First-principles data

Formula; Space group; Case; Theory; Remark; Result; measured
tetragonal ordered PdAl0.5Ga0.5; P4/mmm; 2 + 2 superlattice; PBEsol; -; Debye temperature from elastic wave velocities 288.8 K; -
monoclinic Ag1 Au1 Ba2 F2 O4 Sr2; C2/m; 4 + 4 superlattice; SevenNet-l3i5 (machine-learned potential); -; "G_VRH 11.16 GPa; VRH Young's modulus 30.64 GPa; isotropic Poisson ratio (VRH) 0.372; polycrystalline longitudinal sound velocity 3.172 km s⁻¹; speed of sound (shear waves, polycrystal) 1.431 km s⁻¹; Debye temperature from elastic wave velocities 172.1 K"; -
rhombohedral WB2 (tungsten diboride); R-3m; -; HISS; -; theoretical band gap E_g 0.00 eV; WB2 (P63/mmc): band gap = 0 eV (metallic, no gap)
rhombohedral S1 Se1 Zr1; R-3m; 2 + 2 superlattice; rev-vdW-DF2; -; V/N 24.1 Å3/atom; -
trigonal C2 Mo1 V1; P3m1; 2 + 2 superlattice; PET-OMat-S (machine-learned potential); -; heat of formation -0.19 eV/atom; -
tetragonal Co1 Pb2; I4/mcm; -; r2SCAN; -; heat of formation 0.39 eV/atom; -
orthorhombic Ag2 Hf1 Pd2 Rh2 Zr1; Pmmm; 1 + 1 superlattice; r2SCAN; -; heat of formation -0.61 eV/atom; -
monoclinic Co1 Ga3 Mg2 Rh1; Cm; 1 + 1 superlattice; PET-OMat-S (machine-learned potential); -; "G_VRH 36.80 GPa; VRH Young's modulus 95.94 GPa; highest zone-center phonon frequency of the computed cell 282.2 cm-1; isotropic Poisson ratio (VRH) 0.303; polycrystalline longitudinal sound velocity 4.639 km s⁻¹; speed of sound (shear waves, polycrystal) 2.464 km s⁻¹"; -
U2BiSbTe2; P21/m; 2 + 2 superlattice; PBEsol; -; V/N 27.3 Å3/atom; -
hexagonal Sb1 Sn1 Ti4; P-6m2; 1 + 1 superlattice; SevenNet-0 (machine-learned potential); -; Debye temperature from elastic wave velocities 232.5 K; -
1T-NbS2; P-3m1; -; LDA; -; electronic DOS in a window of about ±0.4 eV centered on the Fermi energy 0.491 states/eV per atom; -
tetragonal C1 Mn2; I4/mcm; -; MS-PBEl; -; theoretical band gap E_g 0.00 eV; -
AgCdInS3; Cm; -; PBEsol; doubtful: the gap is so narrow that the bands may be crossed or inverted; theoretical band gap E_g 0.10 eV; -
Hf2NiCu3AlGa; P3m1; 1 + 1 superlattice; PBEsol; -; theoretical band gap E_g 0.00 eV; -
monoclinic Hf1 Se1 Te1 Zr1; Pm; 1 + 1 superlattice; r2SCAN; -; electronic DOS in a window of about ±0.4 eV centered on the Fermi energy 0.359 states/eV per atom; -
tetragonal Ge2 Ni2 Pd1 Pt1; P4mm; 1 + 1 superlattice; PET-OMat-S (machine-learned potential); -; heat of formation -0.42 eV/atom; -
tetragonal As1 P1 Si1 Zn1; P-4; 2 + 2 superlattice; PET-OMAD-S+D3(BJ) (machine-learned potential); -; heat of formation -0.20 eV/atom; -
tetragonal Co3 Mo1 Nb4; P4/mmm; -; PBEsol; -; heat of formation -0.05 eV/atom; -
tetragonal Co1 Ir1 Ti8; P4/m; 1 + 1 superlattice; MACE-MPA-0 (machine-learned potential); -; heat of formation -0.31 eV/atom; -
orthorhombic Al3 Cu1 Pt2 Rh2; Pmm2; 2 + 2 superlattice; MACE-MPA-0 (machine-learned potential); -; "G_VRH 64.14 GPa; VRH Young's modulus 173.2 GPa; isotropic Poisson ratio (VRH) 0.350; polycrystalline longitudinal sound velocity 5.019 km s⁻¹; speed of sound (shear waves, polycrystal) 2.409 km s⁻¹; Debye temperature from elastic wave velocities 335.3 K"; -
rhombohedral Cr3 Mo3 Si2; R32; 1 + 1 superlattice; r2SCAN; -; V/N 13.0 Å3/atom; -
rhombohedral Er2 Ga1 Ir3; R-3m; -; r2SCAN; -; heat of formation -1.03 eV/atom; -
tetragonal Al2 Cu1 Ru2; I4mm; -; r2SCAN; -; "length of lattice vector a 2.965 Å; unit-cell parameter c 14.86 Å; crystal density 8.126 g/cc; average nearest-neighbor distance ⟨d_NN⟩ 2.555 Å; mean Ru–neighbor distance (8 nearest neighbors) 2.578 Å"; -
cubic Pt1 Ti3; Pm-3m; -; MS2; -; electronic DOS in a window of about ±0.4 eV centered on the Fermi energy 1.383 states/eV per atom; -
monoclinic Bi2 O8 Ta1 V1; P2/c; 2 + 2 superlattice; PBEsol; -; V/N 14.9 Å3/atom; -
rhombohedral Se4 W1 Zr1; R3m; 1 + 1 superlattice; HISS; -; theoretical band gap E_g 0.00 eV; -
monoclinic As2 Cu2 S1 Se1; P2_1/c; 2 + 2 superlattice; PBEsol; -; V/N 20.0 Å3/atom; -
TaCoNiSi3; R3m; -; mBEEF; -; electronic DOS in a window of about ±0.4 eV centered on the Fermi energy 0.222 states/eV per atom; -
monoclinic Mn1 Pt1 Se4; C2/m; -; rev-vdW-DF2; -; heat of formation -0.38 eV/atom; -
CrMoP2; P-6m2; 2 + 2 superlattice; r²SCAN-L; -; electronic DOS in a window of about ±0.4 eV centered on the Fermi energy 0.576 states/eV per atom; -
gamma-molybdenum monocarbide; P-6m2; -; MS-PBEl; doubtful: it includes the strain energy of another functional's geometry; heat of formation -0.10 eV/atom; formation enthalpy = -8.4 kJ/mol (simple hexagonal, 298 K)
B1 yttrium nitride; -; -; revTPSS; -; heat of formation -1.83 eV/atom; formation enthalpy = -71.5 kcal/mol, or -1.55 eV/atom (fcc, 298 K)